Computed values

Task: estimate the PBEsol result for the (001) face of calcium pyroselenite (CaSe2O5) (C2/c, no. 15) (film 8.0 angstroms in thickness).
Answer: surface formation energy 0.23 J/m2

Q: What does WC give for a neutral mercury vacancy defect (Vac_Hg) (next to 2 S and 2 Te) in Hg2MgSTe2 (Cm, no. 8) (36 atoms per supercell, pure elements as reference) (remark: doubtful: it includes the strain energy of another functional's geometry)?
A: The formation enthalpy is 1.71 eV.

Task: estimate the PBEsol result for arsenic on the oxygen site (As_O) (site 3 of 3) in MoInO4F (C2/m, no. 12) (sublattice concentration 1/16).
Answer: substitution energy E_sub 4.92 eV

Task: estimate the LDA result for ZrTi4Co (P4/mmm).
Answer: D(E) averaged from about 0.4 eV below to about 0.4 eV above EF 1.172 states/eV per atom and largest atomic spin magnetic moment 0.000 Bohr magnetons

Task: estimate the r2SCAN result for Zn4Pd3Ir (P4/mmm, no. 123).
Answer: cell volume per atom 13.9 Å³/atom

Task: estimate the r²SCAN+SOC result for Ba2PI (R-3m, no. 166).
Answer: calculated electronic band gap 1.55 eV

Task: estimate the r²SCAN+SOC result for a neutral argon interstitial defect (Ar_i) in Sn2AgTeSe3 (R-3m, no. 166) (28 atoms per supercell, pure elements as reference) (remark: doubtful: it includes the strain energy of another functional's geometry).
Answer: formation enthalpy 0.73 eV

Q: What does BEEF-vdW give for the Ir3B2 (010) surface (Fdd2, no. 43) (film 12.0 angstroms in thickness)?
A: The WF is 5.38 eV.

Q: What does HSE06 give for the Al4Co3 (10-11) surface (R-3m, no. 166) (film 6.8 angstroms in thickness)?
A: The net spin moment is 0.44 μB/atom.

Q: What does HSE06 give for HgPbSe2 (P3m1, no. 156)?
A: The calculated electronic band gap is 1.06 eV.

Task: estimate the r²SCAN+D3(BJ) result for a neutral oxygen vacancy defect (Va_O) (site 1 of 10) in ordered Ta0.5Nb0.5VO5 (P1, no. 1) (28 atoms per supercell, pure elements as reference) (remark: doubtful: it includes the strain energy of another functional's geometry).
Answer: formation enthalpy 1.90 eV

Task: estimate the rev-vdW-DF2 result for AgSO3 (C2/m).
Answer: cell volume per atom 15.8 Å³/atom

Task: estimate the PBEsol result for the (11-20) surface of Rb3OI (P63/mmc) (15.4 Å film).
Answer: CBM depth below vacuum 1.13 eV

Task: estimate the mTASK result for VBiMnO5 (P1, no. 1).
Answer: largest atomic spin magnetic moment 4.655 Bohr magnetons

Q: What does PET-MAD-S 1.6 (machine-learned potential) give for PdNb (P4/mmm, no. 123)?
A: The arithmetic mean of the Voigt and Reuss shear moduli is 81.73 GPa, the E_VRH is 214.2 GPa, the C11 is 313.1 GPa, the C12 is 89.25 GPa, the C13 is 142.2 GPa and the C33 is 327.9 GPa.

Q: What does TM give for the Hf2N2Se (100) surface (Immm, no. 71) (film 12.4 angstroms in thickness) (remark: doubtful: it includes the strain energy of another functional's geometry)?
A: The surface formation energy is 1.85 J/m2.

Task: estimate the HSE06 result for a (100) film of Sc5SbSe5 (about 12 Å thick (on the ordered crystal's own axes), with Al for the outermost Sc) (remark: doubtful: this k-mesh is coarse for a metal).
Answer: WF 5.45 eV

Q: What does LDA give for the Ba3Si2As4 (001) surface (C2/c, no. 15) (film 12.9 angstroms in thickness)?
A: The calculated electronic band gap is 0.85 eV.

Task: estimate the r2SCAN result for the (010) surface of BaAuBiSe3 (P21/m) (8.5 Å film) (remark: doubtful: the cells may differ in a second way, such as a distortion that only some of them made, so their differences needn't come from the stated change).
Answer: CBM depth below vacuum 4.30 eV

Task: estimate the HSE06 result for clinopyroxene cobalt metagermanate.
Answer: net spin moment 0.60 μB/atom

Q: What does PBEsol give for Zr2Pd3CoSi4 (C222, no. 21)?
A: The net spin moment is 0.08 μB/atom.

Q: What does HSE06 give for RuSbP (Pmn2_1, no. 31)?
A: The calculated electronic band gap is 0.65 eV.

Task: estimate the HSE06 result for cobalt on the copper site (Co_Cu) in Al4Cu2Fe (I4/mmm, no. 139) (10% Co doping).
Answer: D(E) averaged from about 0.4 eV below to about 0.4 eV above EF 0.348 states/eV per atom

Task: estimate the SevenNet-0 (machine-learned potential) result for CdPb4Se2STe2 (Cm, no. 8).
Answer: arithmetic mean of the Voigt and Reuss shear moduli 11.31 GPa, E_VRH 31.20 GPa, highest Gamma-point phonon wavenumber of the calculated cell 181.3 cm^-1, ΔE_mix vs. R-3m Pb4CdSe3Te2 and R-3m Pb4CdS3Te2 1.069 meV per atom, Poisson's ratio (Hill) 0.380 and longitudinal wave velocity of the polycrystalline aggregate 2.755 km/s

Task: estimate the r2SCAN result for the AgRbO2 (100) surface (C2/c, no. 15) (film 6.5 angstroms in thickness).
Answer: CBM depth below vacuum 1.67 eV

Task: estimate the r²SCAN+D3(BJ)-ATM result for a neutral yttrium vacancy defect (Vac_Y) (next to 3 Ge, 2 Se and 1 Te) in Y6Ge3Se2Te (C2/m, no. 12) (36 atoms per supercell, pure elements as reference).
Answer: formation enthalpy 5.17 eV

Task: estimate the r²SCAN+D3(BJ) result for the (010) face of copper indium disulfide (CuInS2) (Pna2_1, no. 33) (film 7.7 angstroms in thickness).
Answer: ionization potential 5.28 eV
In experiments on CuInS2 (I-42d), the ionisation energy is 5.05 eV.

Task: estimate the HSE06 result for the (100) surface of SrCu2Si2 (I4/mmm) (6.2 Å film) (remark: doubtful).
Answer: D(E) averaged from about 0.2 eV below to about 0.2 eV above EF 0.341 states/eV per atom

Task: estimate the PBEsol result for chromium on the aluminum site (Cr_Al) in delafossite silver aluminium oxide (R-3m, no. 166) (sublattice concentration 1/16).
Answer: total magnetic moment per cell 3 Bohr magnetons and largest atomic spin magnetic moment 2.470 Bohr magnetons

Q: What does HSE06 give for magnesium on the zinc site (Mg_Zn) in zinc metavanadate (ZnV2O6) (C2, no. 5) (sublattice concentration 1/4) (remark: doubtful: this method may have relaxed the cell to another structure than the given one)?
A: The calculated largest Eg near the Fermi energy is 4.052 eV and the calculated energy gap between occupied and unoccupied states is 4.052 eV.
In experiments on undoped ZnV2O6 (C2/m), the band gap is 2.09 eV (powder, diffuse reflectance).

Task: estimate the BEEF-vdW result for PdIrLa (Imma, no. 74).
Answer: cell volume per atom 20.0 Å³/atom

Q: What does PBEsol give for a neutral Co-on-Sn antisite in SnCo3Ge2 (P6/mmm) (36-atom cell, from the pure elements)?
A: The formation enthalpy is 2.36 eV.